Calculated properties

At the DFT (LDA) level, a neutral Ga vacancy in β-GaS [P63/mmc] (32-atom cell, Ga-rich) (remark: doubtful: it includes the strain energy of another functional's geometry) shows an E_f of 3.62 eV.
According to DFT (PBEsol), the SrCu₂O₃(100) surface [Pmmn, orthorhombic] (film thickness 3.9 Å) (remark: doubtful) has an electronic density of states near the Fermi level (within about 0.2 eV) of 0.470 states/eV per atom.
According to DFT (PBEsol), the MgZnO₂(112̄0) surface [R3̄m, rhombohedral] (film thickness 4.5 Å) has an E_surf of 2.08 J/m2.
At the PBE+D3(BJ) level, S_N (site 4 of 4) in Si₂GeN₄ [P2₁/m, monoclinic] (substituted fraction x = 1/16) (remark: doubtful: it includes the strain energy of another functional's geometry) shows a substitution energy of 4.40 eV.
According to DFT (PBEsol), Ga₂Al₂GeO₈ [C2/m, monoclinic] has a mh* (harmonic average over directions) of 2.800 m₀, a G_Hill of 90.68 GPa, a Young's modulus (Voigt–Reuss–Hill average) of 230.5 GPa, a Poisson's ratio (Hill) of 0.271 and an aggregate compressional wave velocity VP of 7.701 km/s.
Measurements on WMoS2Se2 (alloy, P63/mmc) find an optical gap of 1.74 eV (nanostructure, UV-Vis absorbance). According to HSE06@PBE, WMoS₂Se₂ [P3m1, trigonal] has a computed largest energy gap near the Fermi level of 0.713 eV and a computed HOMO-LUMO gap of 0.713 eV.
Experimentally, AlN (P63mc) has an ionisation energy of 9.5 eV (air-exposed epitaxial film, unchanged after sputter and anneal, synchrotron ARUPS). At the DFT (PBEsol) level, the w-AlN(101̄0) surface (film thickness 13.6 Å) shows an ionization potential of 5.71 eV.
At the DFT (LDA) level, MgZn3O4 [Pm-3m] shows a volume per atom of 9.3 Å3/atom.